Within r²SCAN+U, Mg4CoFe10O20 in I41/a, tetragonal is found to have a mean atomic volume of 10.8 Å^3/atom.
Within the learned potential PET-MAD, at its own relaxed structure and not DFT's, Mo2O5 in I41/amd, tetragonal is found to have a volume after relaxation with a machine learning potential of 13.07 Å^3/atom, a formation energy ΔEf with structures relaxed and evaluated by a machine-learned interatomic potential of -2.056 eV/atom and a ML-potential decomposition energy (negative if stable, all structures relaxed with the same potential) of 46 meV atom⁻¹.
Within r²SCAN+rVV10, HfNb2O7 in Ima2 is found to have a ΔEf of -3.17 eV/atom.
Within r2SCAN, ThGaSi in P-4m2, tetragonal is found to have a mean atomic volume of 21.4 Å^3/atom.
Within HSE06+D3, Tl2In2Se3 in P21/c, monoclinic is found to have a ΔEf of -0.50 eV/atom.
Sc2HPO in P3m1, trigonal was studied in r²SCAN+D4, where its calculated bandgap energy equals 1.28 eV.
LaTaTcO6 in F-43m, cubic was studied in r²SCANh, where its mean atomic volume equals 13.4 Å^3/atom.
Within r²SCAN+U+rVV10, Mn(O2)(SO4)·7H2O in P-1, triclinic is found to have a mass per unit volume of 2.05 g/cc and an E_hull (compound itself excluded from the hull) of 47 meV atom⁻¹.
Within PBEsol+DMFT at 600 K, LiMn2N3 in Cmc21 (double counting: following, bands: pbesol, kelvin: 600) is found to have a magnetic-ion share of the DMFT DOS at the gap edge where that share is smaller (0 if gapless or if a wide band sets the gap) of 0.00 % and a mean long-time local moment on manganese in dynamical mean-field theory of 1.90 μB.
Within r²SCAN+rVV10, Hf2CO2 in Pmn21, orthorhombic is found to have a total magnetic moment per atom of 0.00 μ_B/atom.
Fe3Co3Rh2 in Amm2, orthorhombic was studied in r2SCAN, where its largest site-resolved magnetic moment equals 3.19 μB, its magnetization equals 1.97 T, its abs(P(EF)) equals 53 % and its energy gain of the FM state over the most stable alternative spin configuration equals 188 meV per magnetic atom.
Within r2SCAN, LaAg3Zn5 in Pnma, orthorhombic (spin-paired calculation) is found to have a mass per unit volume of 7.92 g/cc, a cohesive energy of 2.38 eV/atom and a density of states at the Fermi energy of 0.468 per eV per atom.
MoAl2 in P6222, hexagonal (spin-paired calculation) was studied in r2SCAN, where its ΔEf equals -0.17 eV/atom.
Nb2V10Au3Hg in Pmmm was studied in r2SCAN, where its mass per unit volume equals 9.93 g/cc, its E_hull (compound itself excluded from the hull) equals 57 meV atom⁻¹, its cohesive energy equals 4.44 eV/atom and its density of states at the Fermi energy equals 0.90 per eV per atom.
Within r2SCAN, Ti3VMn2C in F-43m, cubic is found to have a total magnetic moment per atom of 0.38 μ_B/atom.
Li2Mn2GeTe5 in Cmc21, orthorhombic was studied in r2SCAN, where its total magnetic moment per atom equals 0.00 μ_B/atom.
ScRu2Ge2 in I4/mmm, tetragonal was studied in r2SCAN, where its mass per unit volume equals 7.74 g/cc, its E_hull (compound itself excluded from the hull) equals 75 meV atom⁻¹, its cohesive energy equals 5.42 eV/atom and its density of states at the Fermi energy equals 0.51 per eV per atom.
Within r²SCAN+U, InCrO3 in R3c is found to have a largest site-resolved magnetic moment of 2.46 μB, a magnetization of 0.63 T and an energy gain of the FM state over the most stable alternative spin configuration of 0.5 meV per magnetic atom. Experiment gives InCrO3 (Pnma) an ordered moment of 2.5 μB (for Cr, at 1.5 K, by neutron diffraction, on a polycrystal).
LaAuSe in P63/mmc was studied in r²SCAN+rVV10, where its total magnetic moment per atom equals 0.00 μ_B/atom.
BaAg2SiS4 in I-42m was studied in HSE06, where its calculated direct band gap equals 2.58 eV. In experiments on BaAg2SiS4 (I-42m), the smallest direct gap is 2.7 eV (powder, diffuse reflectance).
Within r²SCAN+D4, the Sb4As2Te3(0001) surface in R-3m, rhombohedral is found to have an ionization energy of 4.44 eV.
Within r2SCAN, Gd5Si3B in P63/mcm, hexagonal is found to have a largest site-resolved magnetic moment of 7.23 μB, a magnetization of 1.27 T, an abs(P(EF)) of 16 % and an energy gain of the FM state over the most stable alternative spin configuration of -12 meV per magnetic atom.
Within r2SCAN, VPd5 in C2/m, monoclinic is found to have a shear modulus of 66 GPa and a Young's modulus (Y) of 177 GPa.
MgSiO3 in Cmme, orthorhombic was studied in DD-RSH-CAM, where its calculated DD-RSH-CAM minimum direct gap minus fundamental gap equals 0.45 eV.